DFT results

At the MEAM (force field) level, 15R-silicon carbide in #160 (biaxially strained by +0.5% in the (0001) plane) shows an atomic volume of 10 A^3/atom. In experiments on unstrained SiC (P3m1), the volume is 10.35 Å³/atom (diffraction).
At the LDA level, Y2InGaO6 in R3 (at 16 GPa) shows a me* of 0.38 m_e.
According to r2SCAN, CePdGa6 in #123 (biaxially strained by -2% in the (100) plane) has a c of 7.651 Å, a mass per unit volume of 7.623 g/cc, a mean nearest-neighbour distance of 2.571 Å, a minimum first-shell coordination distance d_min of Pd of 2.528 Å, a d_max from Pd to its first coordination shell of 2.576 Å and an out-of-plane strain ε⊥ for the (100) orientation of 2.278 %. In the lab, unstrained CePdGa6 (P4/mmm) shows a = 4.35, c = 7.922 Å (single crystal, single-crystal X-ray diffraction).
According to HSE06, an ultrathin sheet of HfTiS6 (both in-plane lattice constants changed by -2%) has a calculated minimum direct band gap of 1.226 eV.
At the PBEsol level, W3MoSi8 in #12 (biaxially strained by +1.5% in the (010) plane) shows a cell length a of 9.172 Å, a lattice parameter b of 9.010 Å, a c of 4.585 Å, a mass per unit volume of 8.814 g/cc, a mean nearest-neighbour distance of 2.604 Å and a minimum first-shell coordination distance d_min of Si of 2.602 Å.
At the PBEsol level, Ga5N2As3 in C2 (-2% biaxial strain in the (100) plane) shows an atomic volume of 17 A^3/atom.
At the r²SCAN+D4 level, an ultrathin sheet of InBiSb4Se6Te3 (both in-plane lattice constants changed by +4.8%) shows a me* of 0.19 m_e.
According to PBEsol, wurtzite MgTe in P63mc has a C33 of 56.31 GPa, a C44 of 9.79 GPa, a Poisson's ratio (Hill) of 0.362, a longitudinal wave speed cL in a polycrystal of 3.684 km/s, a transverse sound velocity vt of the polycrystalline aggregate of 1.714 km/s and a θD^el of 178.5 K.
According to PBEsol, Ni3Cu3Sn2 in #38 (biaxially strained by +1.2% in the (001) plane) has a cell length a of 4.297 Å, a lattice parameter b of 5.418 Å, a c of 9.084 Å, a mass per unit volume of 9.489 g/cc, a mean nearest-neighbour distance of 2.543 Å and a minimum first-shell coordination distance d_min of Cu of 2.481 Å.
According to rev-vdW-DF2, SnWSe4 in #10 has a density of states N(E) averaged over approximately EF ± 0.2 eV of 0.385 states/eV per atom.
According to PBE+U, Na2FeC2O6 in R-3 has an atomic volume of 11 A^3/atom.
According to PBE, TiO2 (titanium dioxide) in #152 (-0.5% strain applied along the [11-20] axis) has an atomic volume of 20 A^3/atom. In experiments on unstrained TiO2 (P42/mnm), the volume is 10.39 Å³/atom (diffraction).